Computed values

With HSE06, we obtain for SiO2 (space group Ama2) a mean atomic volume of 15.5 Å3/atom. In the lab, SiO2 (P3221) shows a volume of 12.56 Å³/atom (diffraction).

With PET-OMAD-S (machine-learned potential), we obtain for Ag1 Pb1 Rh1 S4 (space group Imma, #74) a formation energy of -0.31 eV atom⁻¹.

With PBEsol, we obtain for LiClF6 (space group R-3) (remark: doubtful) an electron band mass of 3.48 m₀.

Calculations on RuAu3 (space group P-6m2) with WC yield a net magnetic moment μ of 0.26 Bohr magnetons per atom.

Calculations on HfWAu8 (space group Cmmm) with OFR2 yield a mean atomic volume of 17.2 Å3/atom.

Calculations on Cu2SiO4 (space group I-42d) with PBEsol yield a lowest optical phonon frequency at Γ (imaginary shown as negative) of 92.68 cm⁻¹.

Calculations on Ga1 In1 N4 Sc2 (space group Amm2, #38) (-3.6% strain along [100], no Poisson relaxation) with PBE0 yield a computed bandgap of 3.23 eV.

Calculations on Ga1 In2 N3 (space group P-3m1, #164) with HSE06 yield a computed bandgap of 1.48 eV.

Calculations on As3 Nb3 P1 Sb2 Ta3 (space group C2, #5) (at 4 GPa) with r²SCAN+SOC yield a mean atomic volume of 18.0 Å3/atom.

Calculations on Al1 Pt2 Sr1 Ti1 (space group I-4m2, #119) with r2SCAN yield a mean atomic volume of 20.2 Å3/atom.

Calculations on Mg1 S4 Zn3 (space group P3m1, #156) with LDA yield a mean atomic volume of 19.4 Å3/atom.

With rMS-RPBEl, we obtain for As1 Hf2 (space group I4/mmm, #139) a mean atomic volume of 19.3 Å3/atom.